PBEsol predicts that SnSi3O8 (Cmmm) has a heat of formation of -2.47 eV per atom. r2SCAN predicts that Ba2BiTaO6 (P4/mmm) has a heat of formation of -2.60 eV per atom. MACE-MPA-0 (machine-learned potential) predicts that PbHgS2 (R3m) has a heat of formation of -0.22 eV per atom. SevenNet-l3i5 (machine-learned potential) gives SnMo3Se2Te6 (Cm) (remark: doubtful: it includes the strain energy of another functional's geometry) a heat of formation of -0.22 eV per atom. revPBE gives HfTa3C4 (C2/m) (remark: doubtful: it includes the strain energy of another functional's geometry) a heat of formation of -0.75 eV per atom. PBEsol predicts that BiScO3 (R3m) (remark: doubtful: it includes the strain energy of another functional's geometry) has a heat of formation of -2.42 eV per atom. PBEsol gives In2CO (P-6m2) a heat of formation of -0.10 eV per atom. PET-OMat-S (machine-learned potential) predicts that AuCu3-type YTl3 (Pm-3m) has a heat of formation of -0.27 eV per atom. PET-OMAD-S (machine-learned potential) predicts that Zr4SiC (Imma) has a heat of formation of -0.42 eV per atom. revPBE predicts that Ni2CuAl (P3m1) (remark: doubtful: it includes the strain energy of another functional's geometry) has a heat of formation of -0.33 eV per atom. When Ni2CuAl (alloy, Pm-3m) is measured, the formation enthalpy is -155.6 kJ/mol (high-temperature direct reaction calorimetry). PBEsol predicts that Sn2Ge4Se3Te3 (Cm) has a heat of formation of -0.21 eV per atom. LDA gives Ge3HfTi2O9 (P4mm) (remark: doubtful: it includes the strain energy of another functional's geometry) a heat of formation of -2.54 eV per atom. PBE gives BiIn2GaO6 (R3) (remark: doubtful: it includes the strain energy of another functional's geometry) a heat of formation of -1.39 eV per atom. LDA gives rhombohedral silver bismuth diselenide (R-3m) a heat of formation of -0.22 eV per atom. Experiment gives AgBiSe2 (P-3m1) a formation enthalpy of -94.1 kJ/mol, or -0.244 eV/atom (298 K, EMF). MACE-MPA-0 (machine-learned potential) predicts that ZnSiN2 (R-3m) has a heat of formation of -0.34 eV per atom. PBE+D4 predicts that K2AgGaCl6 (Fm-3m) (remark: doubtful: it includes the strain energy of another functional's geometry) has a heat of formation of -1.43 eV per atom.